1. rock-salt lead(II) telluride (No. 225): r²SCAN0 a-axis lattice constant 6.511 angstrom [experimental value: a = 6.462 Å (rocksalt, 300 K)]
2. La5Ge3 (No. 193): optB88-vdW average volume per atom 30 Å3/atom
3. ZrMo2 Laves phase: MACE-MPA-0 (a learned potential that was trained on PBE), at its own relaxed structure and not DFT's average volume per atom 18 Å3/atom [experimental value: volume = 18.20 Å³/atom (diffraction)]
4. rock-salt samarium monotelluride (No. 225), explicit 4f valence electrons: revPBE a-axis lattice constant 6.583 angstrom [experimental value: a = 6.594 Å (cubic)]
5. Li3Al2 (No. 166): HSE06 E_f -0.2 eV/atom
6. YbVO4 (I41/amd): PBE+U (remark: without LO-TO splitting) highest-frequency Γ mode without LO–TO splitting 866 cm-1 [experimental value: highest zone-centre phonon = 898 cm⁻¹ (Raman)]
7. pyrite-type osmium disulfide: HSE06+D3 average volume per atom 14 Å3/atom [experimental value: volume = 14.79 Å³/atom (diffraction)]
8. zinc tin antimonide (No. 122): HSEsol calculated lowest direct bandgap 0.59 eV [experimental value: band gap = 0.4 eV (chalcopyrite)]
9. MgBr2 (P-3m1): r2SCAN atomisation energy per atom 3.17 eV/atom [experimental value: cohesive energy = 3.093 eV per atom (298 K)]
10. β-cobalt aluminide: r²SCANh E_f -0.5 eV/atom [experimental value: formation enthalpy = -26 kcal/mol (298 K)]
11. GdRh2 (Fd-3m): revPBE magnetic moment per atom 2.3 μB/atom [experimental value: saturation moment per atom = 2.27 μB (cubic Laves)]
12. zinc-blende indium(III) antimonide (No. 216): optB86b-vdW shear modulus (isotropic average) 19.4 GPa, isotropic Young's modulus 50.0 GPa, isotropic transverse contraction ratio 0.291, elastic tensor component C11 56.8 GPa, elastic tensor component C12 31.4 GPa, elastic tensor component C13 31.4 GPa [experimental value: shear modulus = 23 GPa (isotropic average), Young's modulus = 61.9 GPa (zincblende, isotropic polycrystal average), Poisson's ratio = 0.298 (isotropic average of measured elastic constants), C11 = 67.2 GPa (single crystal, 298 K, adiabatic), C12 = 36.7 GPa (zincblende, 298 K)]